- Sn4S5Te2Se, sheet, +0.5% biaxial strain in its plane: DFT-LDA D(E) averaged from about 0.2 eV below to about 0.2 eV above E_F 0.171 states/eV per atom, energy difference ΔE with respect to the unstrained lattice 0.485 meV per atom, mean in-plane stress (σ_xx + σ_yy)/2 (negative in compression) 0.413 N/m
- ordered Al0.75In0.25N (#221): r2SCAN meta-GGA calculated band gap 2.64 eV
- Hf2GeSiO8 (#119): PBEsol+U m_e* 0.56 m0
- LuGaAl2O6 (Cm): r2SCAN+rVV10 (remark: doubtful: it includes the strain energy of another functional's geometry) heat of formation -3.15 eV per atom
- PtCoFe2 (#25), -0.8% equibiaxial strain in (001): DFT (PBE) average volume per atom 12.7 A^3/atom
- Bi5SbTe9, sheet, +0.5% biaxial strain in its plane: PBEsol+D3(BJ) m_e* 0.09 m0
- Ge4SSeTe2 (#6), under biaxial strain of -2.4% in the (001) plane, other dimensions fixed: r2SCAN+rVV10 mean NN distance 2.580 angstrom, shortest Te–neighbor distance in the first coordination shell 2.701 angstrom, longest Te bond length in the first coordination shell 2.757 angstrom
- ordered Hf0.75Ti0.25N (#221): PET-OMat-S (machine-learned potential) heat of formation -1.79 eV per atom
- Sn5SiGe6 (#157), sheared by +1.5% between the [1-100] and [11-20] axes: PET-OMAD-S (machine-learned potential) energy difference ΔE with respect to the unstrained lattice 0.484 meV per atom, shear stress 0.383 GPa
- PbCsI3 (#221): LDA+SOC (remark: doubtful: it includes the strain energy of another functional's geometry) heat of formation -1.24 eV per atom; vs lab value: PbCsI3 (Pnma): formation enthalpy -538.9 kJ/mol (solution calorimetry in DMSO)
- V4C2AsCl (#187), at the lattice parameters of Co4C2AsCl: LAK D(E) averaged from about 0.2 eV below to about 0.2 eV above E_F 0.679 states/eV per atom
- In3GaTe2Se2 (P3m1), +0.5% uniaxial strain along [1-100]: PBE+D3(BJ) unit-cell edge length a 4.118 angstrom, c-axis lattice parameter 16.87 angstrom, volumetric mass density 5.561 g/cc, mean NN distance 2.678 angstrom, shortest Ga–neighbor distance in the first coordination shell 2.606 angstrom, longest Ga bond length in the first coordination shell 2.694 angstrom
- HfZr2Ti2N5 (C2/m), -1% biaxial strain in the (001) plane: DFT (PBE) unit-cell edge length a 9.865 angstrom, unit-cell parameter b 4.429 angstrom, c-axis lattice parameter 7.047 angstrom, volumetric mass density 7.965 g/cc, mean NN distance 2.181 angstrom, shortest N–neighbor distance in the first coordination shell 2.157 angstrom
- SnCd2Pb2Te5 (#160), -1.5% equibiaxial strain in (0001): DFT (PBEsol) energy difference ΔE with respect to the unstrained lattice 3.075 meV per atom, avg. in-plane stress (+ = tension) -1.062 GPa
- Ag3Li (#139): DFT (PBEsol) average volume per atom 16.0 A^3/atom
- SnSiO4 (Cmmm), at 8 GPa: rigid-ion Morse (force field) wavenumber of the lowest-lying optical phonon at the Brillouin zone centre (negative if imaginary) -181.9 cm⁻¹
- cubic BaTiO3 (Pm-3m): DFT (PBEsol) E − E(P4mm) 4.16 meV per atom
- Sr2SbNbO6 (#123): DFT (PBE) D(E) averaged from about 0.2 eV below to about 0.2 eV above E_F 0.170 states/eV per atom, G_Hill 44.65 GPa, modulus of elasticity (Hill average) 118.8 GPa, stiffness matrix element C11 244.8 GPa, stiffness matrix element C12 66.69 GPa, stiffness matrix element C13 53.33 GPa
- Mo3PtTe8 (#25): optB86b-vdW D(E) averaged from about 0.4 eV below to about 0.4 eV above E_F 0.395 states/eV per atom
- ordered In0.5Ga0.5S, ultrathin sheet, at the lattice parameters of InGaSe2: HSE06 hybrid DFT calculated minimum direct energy gap 2.280 eV
- SnK4S4 (#215): PW91 heat of formation -0.99 eV per atom
- GaIn2PAs2 (#156): DFT (PBEsol) (remark: without LO-TO splitting) highest Γ-point phonon frequency 339 cm⁻¹
- Y3ScIn4Al4N12 (P3m1): DFT (PBEsol) calculated minimum direct energy gap 1.687 eV
- Mo2CoNiSi2 (R-3m): MACE-MPA-0 (machine-learned potential) (remark: doubtful: it relaxed to a cell whose proportions differ from the given one's by over 8%) average volume per atom 14.3 A^3/atom